Simulation summary

At the DFT-r2SCAN level, Sr(BF4)(HF2) (P2) shows a V/N of 12.4 Å³/atom.
At the DFT-r2SCAN level, SrVO2N (P4mm) shows an εs of 63.8.
At the DFT-r2SCAN level, PbScO2F (P4mm) shows a magnetization M of 0.00 μB per atom.
At the DFT-HSE06 level, YNbO4 (I4_1/amd) shows a calculated lowest direct bandgap of 5.77 eV, a theoretical density of 4.69 g/cm3 and an energy above the convex hull of competing phases of 98 meV per atom. Measurements on YNbO4 (C2/c) find a density of 5.52 g/cm³. Measurements on YNbO4 (monoclinic fergusonite, C2/c) find a band gap of 4.56 eV (powder, 300 K, diffuse reflectance).